Simulation summary

RS-DDH gives Cs2Hg2Br2I3Cl in No. 6 (-1.6% uniaxial strain along [001]) a calculated bandgap energy of 4.02 eV.
r²SCAN gives Ti5Pd2NiSi8 in No. 6 a mean density of states in a window of roughly ±0.4 eV centred on EF of 0.420 states/eV per atom.
vdW-DF2 gives Hf3TaAl2C2 in No. 164 a mean density of states in a window of roughly ±0.4 eV centred on EF of 0.360 states/eV per atom.
r²SCAN gives Pt2Ag5Au5 in No. 47 (+2% uniaxial strain along [010]) a d_max from Au to its first coordination shell of 2.948 Å and a mean lateral strain ε_lat of -0.772 %.
PBEsol+DMFT gives NiPSiO in No. 26 a highest long-lived on-site d-electron moment in the paramagnetic (PM) phase of 0.302 Bohr magnetons, a max. d-shell μ_inst of 0.981 Bohr magnetons and a quasiparticle mass enhancement of 1.946.
PET-OMAD-S+D3(BJ) (machine-learned potential) predicts that C6H18BGaO in No. 14 (at 1 GPa) has an average volume per atom of 7.4 Å³/atom. In the lab, C6H18BGaO (P21/c) at ambient pressure shows a volume of 9.26 Å³/atom (190 K, diffraction).
PET-OMat-S (machine-learned potential) predicts that TiPd7 in No. 187 has an average volume per atom of 15.2 Å³/atom.
r²SCAN+D3(BJ) predicts that Hf2NbSnS8 in No. 10 (-2% uniaxial strain along [001]) has a mean density of states in a window of roughly ±0.4 eV centred on EF of 0.268 states/eV per atom, a total energy per atom referenced to zero strain of 3.656 meV per atom and a σ (uniaxial, tension positive) of -2.668 GPa.
LAK gives NiPtAuZn in No. 123 (spins ferromagnetic) a net spin moment of 0.18 μB/atom.
rSCAN gives δ-Pd2Al3 in No. 164 (+2% uniaxial strain along [1-100], other dimensions held) a mean density of states in a window of roughly ±0.2 eV centred on EF of 0.220 states/eV per atom.
LDA predicts that Ge2SnTe4 in No. 12 (-2.4% biaxial strain in the (001) plane) has a mean density of states in a window of roughly ±0.2 eV centred on EF of 0.408 states/eV per atom.
EAM (force field) predicts that TaW7 in No. 12 has a bulk modulus B0 of 293 GPa.
PBEsol predicts that RaMnTeO6 in P312 (at 2 GPa) has a calculated bandgap energy of 0.97 eV.
PBEsol gives PtCoNiSi6 in Imm2 a formation energy of -0.53 eV per atom.
PBEsol predicts that FeCu in No. 123 has a mean density of states in a window of roughly ±0.2 eV centred on EF of 1.012 states/eV per atom, a ⟨vF⟩ of 3.460 10⁵ m/s, a degree of spin polarisation around EF of -58.01 %, a G_Hill of 62.05 GPa, a Hill Young's modulus EH of 166.0 GPa and an elastic constant C11 of 285.5 GPa.
PBEsol predicts that Sc5RhAu4 in No. 123 has a formation energy of -0.85 eV per atom.
r²SCAN+rVV10 predicts that GeSnSSe3 in No. 8 has an average of the 6 shortest interatomic distances from the Ge site of 2.548 Å.
r²SCAN predicts that Sc2Co2Ge3 in No. 63 has a formation energy of -0.57 eV per atom.
PET-MAD-S 1.6 (machine-learned potential) predicts that NiCo3Ge3Si in No. 146 has an average volume per atom of 11.7 Å³/atom.
PBEsol gives a two-dimensional crystal of Ga2Sb2STe5 a mean nearest-neighbour distance of 2.755 Å, a thickness d from the bottommost to the topmost atom of 6.886 Å, a lattice constant a of 4.017 Å, a unit-cell edge length b of 6.959 Å and an average of the 6 shortest interatomic distances from the Ga site of 2.830 Å.
PET-OMat-S (machine-learned potential) gives Ta7Mo in No. 139 a G_Hill of 32.82 GPa, a Hill Young's modulus EH of 93.12 GPa, an elastic constant C11 of 235.3 GPa, an elastic constant C12 of 171.1 GPa, an elastic constant C13 of 167.2 GPa and an elastic constant C33 of 238.9 GPa.
r²SCAN gives HfTiIr4Zn2 in No. 119 a lattice constant a of 6.171 Å, a c-axis length of 12.46 Å, a crystal density of 15.76 g/cm^3, a mean nearest-neighbour distance of 2.659 Å, a minimum first-shell distance around Zn of 2.644 Å and a d_max from Zn to its first coordination shell of 3.182 Å.
HSE06+D3(BJ) predicts that C8H8I4 in No. 14 (+1% uniaxial strain along [010]) has a calculated direct band gap of 3.565 eV and a hole eff. mass (directional harmonic avg.) of 1.214 m_e.
PBEsol predicts that CaReF6 in R-3m (remark: without LO-TO splitting) has a top zone-centre optical mode of 643 1/cm.